Calculated properties

rock-salt GeC (Fm-3m) by GAM → N(E) within ~0.2 eV of E<sub>F</sub> 0.412 states/eV per atom, avg. Fermi velocity v<sub>F</sub> 6.751 10⁵ m/s, relative total energy (R3m phase taken as zero) 1018 meV per atom
orthorhombic ordered Ta<sub>0.125</sub>Nb<sub>0.875</sub> (Immm, no. 71), on the lattice of TaMo7 by r2SCAN → N(E) within ~0.2 eV of E<sub>F</sub> 1.260 states/eV per atom
monoclinic Br2 I4 Nb1 Rb2 (C2/m, no. 12), +1% uniaxial strain along [100] by r2SCAN → N(E) within ~0.2 eV of E<sub>F</sub> 1.019 states/eV per atom
V5Te4 (I4/m) by OFR2 → N(E) within ~0.2 eV of E<sub>F</sub> 0.545 states/eV per atom, spin polarization P close to the Fermi level -27.17 %, maximum spin magnetic moment on a single atom 0.230 μ_B
tetragonal Co1 Ru5 Ta2 (P4/mmm, no. 123), +1.5% biaxial strain in the (100) plane by BEEF-vdW → N(E) within ~0.2 eV of E<sub>F</sub> 1.185 states/eV per atom
tetragonal Hg2 S2 Sn1 Te1 (I4/mmm, no. 139), at 3 GPa by PBEsol → N(E) within ~0.2 eV of E<sub>F</sub> 0.296 states/eV per atom
TiFeNi2 (I4/mmm) by PBEsol → N(E) within ~0.2 eV of E<sub>F</sub> 0.627 states/eV per atom, avg. Fermi velocity v<sub>F</sub> 3.403 10⁵ m/s, spin polarization P close to the Fermi level -48.16 %, shear modulus (VRH average) 95.75 GPa, Young's modulus E in the Hill approximation 247.8 GPa, C<sub>11</sub> 261.4 GPa
Ca5In4Sn (P4/mmm) by r2SCAN → N(E) within ~0.2 eV of E<sub>F</sub> 0.446 states/eV per atom
Cr2Ir3Pt3 (Fmmm), on the lattice of Cr2Co3Ir3 by HSE06 (remark: doubtful: it relaxed to a cell whose proportions differ from the given one's by over 8%) → N(E) within ~0.2 eV of E<sub>F</sub> 0.564 states/eV per atom, spin polarization P close to the Fermi level 45.75 %, maximum spin magnetic moment on a single atom 2.973 μ_B
cubic Ga7 Ti1 (Fm-3m, no. 225), on the lattice of TiAl7 by optB88-vdW → N(E) within ~0.2 eV of E<sub>F</sub> 0.541 states/eV per atom
orthorhombic Al3 Co4 Ge1 (Pmmm, no. 47) by r2SCAN → N(E) within ~0.2 eV of E<sub>F</sub> 0.373 states/eV per atom, spin polarization P close to the Fermi level 53.93 %, maximum spin magnetic moment on a single atom 0.631 μ_B
UBiTe (P4/nmm), +3% biaxial strain in the (001) plane by mBEEF → N(E) within ~0.2 eV of E<sub>F</sub> 1.035 states/eV per atom, spin polarization P close to the Fermi level 79.56 %, maximum spin magnetic moment on a single atom 2.729 μ_B
cubic Fe1 Ni1 (Pm-3m, no. 221) by LDA → N(E) within ~0.2 eV of E<sub>F</sub> 1.589 states/eV per atom, avg. Fermi velocity v<sub>F</sub> 2.417 10⁵ m/s, spin polarization P close to the Fermi level -80.02 %, maximum spin magnetic moment on a single atom 2.525 μ_B [measured: Fe1 Ni1 (alloy, Fm-3m): ordered moment 2.6 μB (for Fe, neutron diffuse scattering)]
orthorhombic Ir1 La1 Lu5 Se2 (Amm2, no. 38) by r2SCAN → N(E) within ~0.2 eV of E<sub>F</sub> 0.704 states/eV per atom
monoclinic Lu1 O6 V2 (C2/m, no. 12) by PBEsol → N(E) within ~0.2 eV of E<sub>F</sub> 0.488 states/eV per atom, spin polarization P close to the Fermi level 99.94 %, maximum spin magnetic moment on a single atom 0.496 μ_B
FeAl (Pm-3m), +1% uniaxial strain along [110] by PBEsol → N(E) within ~0.2 eV of E<sub>F</sub> 1.103 states/eV per atom, avg. Fermi velocity v<sub>F</sub> 3.138 10⁵ m/s, spin polarization P close to the Fermi level -73.38 %, maximum spin magnetic moment on a single atom 0.726 μ_B, strain-induced change in total energy 1.019 meV per atom, axial stress under uniaxial loading (tensile positive) 2.795 GPa [measured: unstrained FeAl (Pm-3m): ordered moment 0 μB (for Fe)]
Fe2Sn (P-3m1) by r2SCAN → N(E) within ~0.2 eV of E<sub>F</sub> 0.457 states/eV per atom, avg. Fermi velocity v<sub>F</sub> 5.667 10⁵ m/s, spin polarization P close to the Fermi level -36.92 %, shear modulus (VRH average) 40.53 GPa, Young's modulus E in the Hill approximation 109.1 GPa, C<sub>11</sub> 217.4 GPa
tetragonal Ag1 Hf1 Ti1 (I4mm, no. 107) by HSE06 → N(E) within ~0.2 eV of E<sub>F</sub> 0.304 states/eV per atom, avg. Fermi velocity v<sub>F</sub> 5.744 10⁵ m/s
orthorhombic As1 Lu4 Te3 (Cmmm, no. 65) by MS-B86bl → N(E) within ~0.2 eV of E<sub>F</sub> 0.383 states/eV per atom
tetragonal Fe2 Mo1 Pt3 (P4/mmm, no. 123) by OFR2 → N(E) within ~0.2 eV of E<sub>F</sub> 0.657 states/eV per atom, spin polarization P close to the Fermi level -16.51 %, maximum spin magnetic moment on a single atom 2.998 μ_B
CuAlOSe (P4/nmm), at 2 GPa by r²SCAN+rVV10 → N(E) within ~0.2 eV of E<sub>F</sub> 0.192 states/eV per atom
Sc3CoAl (P63/mmc), on the lattice of Sc3CoIn by PBEsol → N(E) within ~0.2 eV of E<sub>F</sub> 0.953 states/eV per atom
tetragonal Ni7 Ta1 (I4/mmm, no. 139), on the lattice of TaPd7 by AM05 → N(E) within ~0.2 eV of E<sub>F</sub> 1.531 states/eV per atom, spin polarization P close to the Fermi level -47.36 %, maximum spin magnetic moment on a single atom 0.557 μ_B
hexagonal Ge1 Ni1 V1 (P-6m2, no. 187), +1.5% shear strain between [0001] and [1-100] by LDA → N(E) within ~0.2 eV of E<sub>F</sub> 1.051 states/eV per atom, avg. Fermi velocity v<sub>F</sub> 1.837 10⁵ m/s
trigonal C1 N1 Si2 Ti4 (P-3m1, no. 164) by LDA → N(E) within ~0.2 eV of E<sub>F</sub> 0.388 states/eV per atom
tetragonal Ga5 Ni1 Ta1 Ti1 (P4/mmm, no. 123), on the lattice of TiTaNiAl5 by TM → N(E) within ~0.2 eV of E<sub>F</sub> 0.646 states/eV per atom, spin polarization P close to the Fermi level -0.26 %, maximum spin magnetic moment on a single atom 0.506 μ_B
rhombohedral As2 Ga4 N1 P1 (R3m, no. 160), at 5 GPa by r2SCAN → N(E) within ~0.2 eV of E<sub>F</sub> 0.051 states/eV per atom
monoclinic Hf2 Ta1 Te6 (C2/m, no. 12) by r²SCAN+D3(BJ)-ATM → N(E) within ~0.2 eV of E<sub>F</sub> 0.417 states/eV per atom
rhombohedral Ba1 P2 Ti1 (R-3m, no. 166) by OFR2 → N(E) within ~0.2 eV of E<sub>F</sub> 0.243 states/eV per atom, avg. Fermi velocity v<sub>F</sub> 4.877 10⁵ m/s
tetragonal In5 Rh1 Sc1 (P4/mmm, no. 123), +0.5% uniaxial strain along [100] by r2SCAN → N(E) within ~0.2 eV of E<sub>F</sub> 0.301 states/eV per atom, strain-induced change in total energy 0.167 meV per atom, axial stress under uniaxial loading (tensile positive) 0.591 GPa
monoclinic Ni1 Pd2 Ru1 Si4 (Pm, no. 6), -0.5% uniaxial strain along [010] by r²SCAN+rVV10 → N(E) within ~0.2 eV of E<sub>F</sub> 0.211 states/eV per atom
A15 Mo<sub>3</sub>Ge by LAK → N(E) within ~0.2 eV of E<sub>F</sub> 0.481 states/eV per atom